Simulation summary

InAl₄N₂P₃ (space group #160) by r²SCAN → frequency of the lowest Γ-point optical mode (negative values denote imaginary frequencies) 60.78 cm-1
huanzalaite (MgWO₄), (001) in-plane biaxial strain of +0.8% by r²SCAN → frequency of the lowest Γ-point optical mode (negative values denote imaginary frequencies) 95.44 cm-1, average electronic part of the relative permittivity 4.074, n_∞ (orientational average) 2.018; vs measured: unstrained MgWO4 (P2/c): refractive index 2.2027 (at 633 nm, greatest principal value, prism coupler)
HfSn₂Te₆ (space group #164), (0001) in-plane biaxial strain of +1% by r2SCAN+D3(BJ) → frequency of the lowest Γ-point optical mode (negative values denote imaginary frequencies) 14.56 cm-1
Ta2W7 (space group P-3m1) by PBEsol → frequency of the lowest Γ-point optical mode (negative values denote imaginary frequencies) 111.0 cm-1, ρ_ab (phonon-limited, 300 K) 4.620 μΩ-cm, ρ_ph(300 K) along c 5.168 μΩ-cm, electron-phonon coupling parameter 0.178, electron MFP at 300 K 23.84 nm
In₂GaAlP₃Sb (space group #8) by MACE-MPA-0 (machine-learned potential) → frequency of the lowest Γ-point optical mode (negative values denote imaginary frequencies) 57.60 cm-1
LaAl₂C₂ (space group #164) by PET-MAD-S 1.6 (machine-learned potential) → frequency of the lowest Γ-point optical mode (negative values denote imaginary frequencies) 165.8 cm-1
AlB2-type CrB₂ by r²SCAN → frequency of the lowest Γ-point optical mode (negative values denote imaginary frequencies) 420.6 cm-1
SrAg₆F₈ (space group #148), +3% uniaxial strain parallel to [11̄00] by PBEsol → frequency of the lowest Γ-point optical mode (negative values denote imaginary frequencies) 36.03 cm-1